Calculated properties

- Ca1 Ga2 (space group P6_3/mmc), (11-20) surface, 9.0 Å film: r2SCAN calculated band gap 0.00 eV
- ordered InP0.25Sb0.75 (space group Pmm2): PW91 calculated band gap 0.00 eV
- InGaSe2 (space group Pm), sheet, 2 layers: r2SCAN+D4 calculated band gap 1.60 eV
- ordered AlP0.4As0.6 (space group R3m): HSE06 calculated band gap 2.04 eV
- Hf4As2O4BrCl (space group P1): PBEsol0 calculated band gap 2.54 eV
- ordered Ga0.5Al0.5As (space group Cm), (010) surface, 6.0 Å film: r2SCAN calculated band gap 1.24 eV
- wurtzite cadmium telluride (space group P6_3mc), (10-10) surface, 16.2 Å film: HSE06@PBE calculated band gap 1.70 eV [expt.: CdTe (P63mc): band gap = 1.47 eV (film, UV-Vis absorption)]
- Ge1 S1 Se5 Sn2 (space group Cm), freestanding sheet, 1 layer: HSE06@PBE calculated band gap 1.20 eV
- Al1 F8 Sc1 Tl2 (space group I4/mmm): SCAN calculated band gap 4.71 eV
- Al2B3N5 (space group C2), (100) surface, 12.5 Å film: HSE06@PBE calculated band gap 4.96 eV
- B1 potassium chloride: PBE0 calculated band gap 7.37 eV [expt.: band gap = 8.7 eV]
- Li1 N2 P1 (space group I-42d), (110) surface, 9.7 Å film: PBE+D3(BJ) calculated band gap 2.88 eV
- ordered In0.5Ga0.5As0.5Sb0.5 (space group R3m), (11-20) surface, 4.4 Å film: LDA calculated band gap 1.19 eV
- Br1 Ca1 P1 Sr1 (space group P4/mmm): PBEsol+D3(BJ) calculated band gap 0.00 eV
- Ca1 Hf1 O6 Pb1 Zr1 (space group R3m): r2SCANh calculated band gap 4.92 eV
- ordered Ga0.75Al0.25As0.5P0.5 (space group Cm), (010) surface, 7.9 Å film: r2SCAN+D3(BJ)-ATM calculated band gap 1.43 eV
- HgZnSSe (space group P3m1), (11-20) surface, 8.0 Å film: rSCAN calculated band gap 1.68 eV
- B4 Co1 Mn1 (space group Pmm2), (110) surface, 7.1 Å film: r2SCAN calculated band gap 0.00 eV
- BiSbSeTe2 (space group Pm), sheet, 1 layer: HSE06@PBE calculated band gap 0.96 eV
- hexagonal zinc metatitanate, (10-11) surface, 8.4 Å film: r2SCAN calculated band gap 3.14 eV [expt.: bulk ZnTiO3 (R-3): band gap = 3.1 eV]
- hcp Cd (space group P63/mmc), (10-10) surface, 5.1 Å film: PBE+D3 calculated band gap 0.00 eV [expt.: bulk Cd (P63/mmc): band gap = 0 eV (a metal, no gap)]
- ordered Sc0.6In0.2Al0.2N (space group I4mm), (110) surface, 4.4 Å film: PBEsol calculated band gap 0.73 eV
- B1 yttrium monoselenide: PBEsol calculated band gap 0.00 eV [expt.: band gap = 0 eV (a metal, no gap)]
- Al1 B2 N3 (space group Imm2), (100) surface, 5.5 Å film: HSEsol calculated band gap 3.94 eV